DFT results

According to r²SCAN, BiSbV₂O₈ (P2, #3) has a volume of 16.1 Å³ per atom.
According to LDA, rhombohedral CdSnO₃ (uniaxial strain ∥ [112̄0]: +1.5%) has a volume of 12.8 Å³ per atom.
According to MS0, Au₂ZnSiTe₄ (I4̄, #82) has a volume of 28.4 Å³ per atom.
According to PET-OMat-S (machine-learned potential), Ca₂La₄Pd₃Pt₃ (I4/mmm, #139) has a volume of 24.0 Å³ per atom.
At the HSE06+D3(BJ) level, Bi₄Se₄IBr₃ (Cm, #8) shows a volume of 31.1 Å³ per atom.
At the HSE level, PbTaF6 (R-3) shows a volume of 20.2 Å³ per atom.
At the HSE level, Zr₃MoW₂Si₃ (Amm2, #38) shows a volume of 16.6 Å³ per atom.
At the HSE level, NbRu2Fe (I4/mmm) shows a volume of 14.5 Å³ per atom.
At the r²SCAN level, RuPtO₄ (Cmmm, #65) shows a volume of 10.7 Å³ per atom.
According to r²SCAN, Hg₃Zn₃SeTe₅ (P3m1, #156) (under 1.5 GPa pressure) has a volume of 30.0 Å³ per atom.
According to LDA, Al₄N₃P (Pm, #6) ((001) in-plane biaxial strain of -1.5%) has a volume of 11.9 Å³ per atom.
According to optB88-vdW, SrZn (R-3m) has a volume of 34.0 Å³ per atom.
According to LDA, CsCl-type ScCu has a volume of 15.8 Å³ per atom. Measurements on ScCu (Pm-3m) find a volume of 17.26 Å³/atom (diffraction).
According to r²SCAN-L, Mo3B4 (Immm) has a volume of 9.7 Å³ per atom.
At the optPBE-vdW level, Ta₂CN (P3m1, #156) shows a volume of 13.8 Å³ per atom.
According to r²SCAN+SOC, Cu₂CdSnSeTe₃ (Cm, #8) (uniaxial strain ∥ [010]: +3%) has a volume of 29.1 Å³ per atom.